Computed values

When emplectite (BiCuS2) (P = 4.5 GPa) is calculated with r2SCAN, the lowest optical phonon at the zone centre (negative if imaginary) is 23.91 cm⁻¹, the mean lattice thermal conductivity at 300 K is 3.574 W/(m K) and the mean lattice thermal conductivity at 300 K with a single isotope of each element is 3.583 W/(m K). Experiment gives BiCuS2 (Pnma) at ambient pressure a thermal conductivity of 0.5 W/(m K) (300 K). When AlGa5N6 in P3m1, No. 156 is calculated with r2SCAN, the lowest optical phonon at the zone centre (negative if imaginary) is 81.14 cm⁻¹, the mean lattice thermal conductivity at 300 K is 153.4 W/(m K), the lattice thermal conductivity across the c axis at 300 K is 179.3 W/(m K) and the mean lattice thermal conductivity at 300 K with a single isotope of each element is 173.8 W/(m K).